Computed values

Task: estimate the PET-OMat-S+D3(BJ) (machine-learned potential) result for GaAlAsSb (Pm).
Answer: formation enthalpy -0.18 eV per atom

Q: What does MS2 give for a neutral O interstitial in HfIr3 (Pm-3m) (32-atom cell)?
A: The density of electronic states g(E) within roughly 0.4 eV on either side of the Fermi level is 0.618 states/eV per atom.

Task: estimate the r2SCAN result for ZnTiO3 (Pna21).
Answer: isotropic shear modulus μ (Hill approximation) 82.42 GPa, polycrystalline Young's modulus (Hill) 214.0 GPa, ν$_H$ 0.298, longitudinal sound velocity v$_l$ (polycrystalline) 7.308 km s⁻¹ and aggregate shear-wave velocity V$_S$ 3.920 km s⁻¹

Task: estimate the LDA result for substitutional Zr in body-centered cubic elemental lithium (1/54 substitution).
Answer: density of electronic states g(E) within roughly 0.4 eV on either side of the Fermi level 0.549 states/eV per atom

Q: What does PBE give for the (11-20) surface of sodium yttrium sulfide (R-3m) (d$_{slab}$ = 8.0 Å)?
A: The surface energy is 0.77 J m⁻².

Q: What does r2SCAN+rVV10 give for neutral antisite Se on the Sn sublattice in Pt2 Se6 Sn1 (P-3m1) (36-atom supercell, referenced to the pure elements) (remark: doubtful: it includes the strain energy of another functional's geometry)?
A: The energy of formation is 1.80 eV.

Q: What does MACE-MPA-0+D3(BJ) (machine-learned potential) give for N-site O in Al2 Ga2 N1 P3 (C2) (1/4 substitution)?
A: The substitutional energy is -2.30 eV.

Task: estimate the MACE-MPA-0 (machine-learned potential) result for Al1 Co2 Ti1 (P4/mmm).
Answer: atomic volume 12.5 Å³ per atom

Task: estimate the PBE result for the (100) surface of TaNbN2 (Imm2) (8.7 Å film).
Answer: theoretical band gap 0.00 eV

Q: What does PET-MAD-S 1.6 (machine-learned potential) give for rhombohedral germanium(II) telluride?
A: The atomic volume is 27.8 Å³ per atom.
Experimentally, GeTe (Fm-3m) has a volume of 27.27 Å³/atom (diffraction).

Task: estimate the rev-vdW-DF2 result for Pd-site Au in orthorhombic palladium monosilicide (1/16 substitution).
Answer: density of electronic states g(E) within roughly 0.4 eV on either side of the Fermi level 0.284 states/eV per atom

Q: What does Tersoff (force field) give for the (11-20) surface of C1 Si3 (R3m) (d$_{slab}$ = 4.9 Å)?
A: The surface energy is 1.07 J m⁻².